DFT results

compound  symmetry  case  observed  functional  remark  result
LaMnFeSi2  I-4m2  -  -  r2SCAN  -  largest atomic magnetic moment 3.31 μ_B; saturation magnetisation μ_0M_s 0.00 T; magnitude of the spin polarisation of the Fermi-level density of states 0.00 %; energy gain of the FM state over the most stable alternative spin configuration -80 meV per magnetic atom
Sc4GeTe3  R3m  -  -  r²SCAN+rVV10  -  crystallographic density D_x 5.45 g/cm³; E_hull (compound itself excluded from the hull) 14 meV/atom; energy of cohesion 4.84 eV/atom; N(E_F) 0.48 per eV per atom
Pd3Te2  Cmcm  (131) facet  -  r²SCAN+rVV10  -  surface energy per unit area 0.84 J/m2
YPtGa  Pnma  wavelength: 633, thickness: 10  -  r²SCAN, for the best-conducting or the mean polarisation  above a zero of ε1 at 2.42 eV that is too damped to count  ħω_p of the lowest plasmon (most conductive polarisation or polarisation average) 14.08 eV
Li2MgGeO4  Pmn21  -  band gap = 5.47 eV (orthorhombic Pmn2_1, powder, 300 K, diffuse reflectance spectroscopy)  r²SCANh  -  computed band gap 5.69 eV
LaPtIn  P-62m  -  -  PBEsol  -  G 33 GPa; elastic modulus 89 GPa
Li2MgGeTe4  I-42m  -  -  HSE06  -  heat of formation -0.72 eV/atom
ZnInAlS4  I-4  -  -  r²SCAN+rVV10  -  r2SCAN-BTE phonon thermal conductivity at 300 K, maximised over all directions 10.43 W/mK
CuSn2As3  Cc  (11-1) facet  -  r²SCAN+rVV10  -  surface energy per unit area 0.73 J/m2
Th3OsPt2  Pnma  -  -  r2SCAN  -  crystallographic density D_x 13.93 g/cm³; energy of cohesion 7.21 eV/atom; N(E_F) 0.42 per eV per atom
Ti6Sn2As  P-62m  -  -  r2SCAN  -  volume 17.9 Å^3/atom
Sb3Se4  R-3m  -  -  optB86b-vdW  -  computed band gap 0.00 eV
Sc4TiN4  I4/m  -  -  r2SCAN  -  ρ_ph(300 K) along the best-conducting direction (r2SCAN, SOC-corrected where applicable) 26.16 uOhm cm
Cs3MnBr5  I4/mcm  -  -  r2SCAN  -  heat of formation -1.81 eV/atom
CdAl4As4S  R3m  (11-20) facet  -  r2SCAN  -  surface energy per unit area 0.76 J/m2
ZrTa3N4  Pm-3m  (110) facet  -  PBEsol  perhaps lowered by a distortion  surface energy per unit area 2.05 J/m2
Ag2HgGeS4  Pc  -  -  HSE06  -  computed band gap 1.58 eV
kesterite-type Cu2ZnGeS4  -  -  refractive index = 2.65 (at 886 nm, variable-angle spectroscopic ellipsometry)  HSE06 with independent particles, at long wavelengths  -  zero-frequency IPA birefringence from the HSE06 band structure 0.009; HSE06 independent-particle refractive index in the long-wavelength limit 2.54
LaBi2O4I  P4/mmm  -  -  r²SCAN+rVV10  -  net magnetic moment μ 0.00 μB per atom
ZrRuCu  Cmcm  -  -  linear response in r²SCAN  -  λ_e-ph 0.53
Sr2CdP2  Cmc21  -  -  HSE06  -  computed smallest direct band-gap energy E_g,dir 1.62 eV; computed SOC-corrected band gap 1.61 eV; crystallographic density D_x 4.29 g/cm³; E_hull (compound itself excluded from the hull) -67 meV/atom
AuBi2  I4/mmm  -  -  r²SCAN+rVV10  -  majority-minus-minority spin polarisation of the current 0.00 %; root mean square Fermi velocity 10.17 10⁵ m/s; minimum plasma energy ħω_p over all directions 6.65 eV; resistivity scaling figure of merit ρ_0 × λ 9.2 10⁻¹⁶ Ω m²; resistivity–mean free path product along the most favorable axis 8.4 10⁻¹⁶ Ω m²; ρλ along the worst axis 11.4 10⁻¹⁶ Ω m²
Nb2Pd  Fmmm  (010) facet  -  r2SCAN  -  work function φ 4.19 eV
Sr3(BO3)P  P63/mmc  (11-20) facet  -  r²SCAN+rVV10  -  ionization potential (IP) 3.36 eV